{"compound": "trigonal AlGa5As6", "space_group": "P31m", "method": "HSE", "calculated max. energy gap near E_F [eV]": 1.463, "calculated ε(lowest unoccupied) − ε(highest occupied) [eV]": 1.463}
{"compound": "Ag3PS4", "space_group": "Pmn21", "system": "Bi substituting for P, 1 in 4", "method": "M05", "remark": "doubtful", "calculated max. energy gap near E_F [eV]": 1.943, "experiment": "undoped Ag3PS4 (Pmn21): band gap 2.43 eV (powder, diffuse reflectance)"}
{"compound": "monoclinic Sn2Pb5Se2Te5", "space_group": "Cm", "system": "point defect Ge_Sn (next to 3 Se and 3 Te), 1 in 6", "method": "GGA-PBEsol", "calculated max. energy gap near E_F [eV]": 0.262, "calculated ε(lowest unoccupied) − ε(highest occupied) [eV]": 0.262}
{"compound": "cubic V2HfO7", "space_group": "Pa-3", "method": "r2SCAN-L", "calculated max. energy gap near E_F [eV]": 2.695, "calculated ε(lowest unoccupied) − ε(highest occupied) [eV]": 2.695}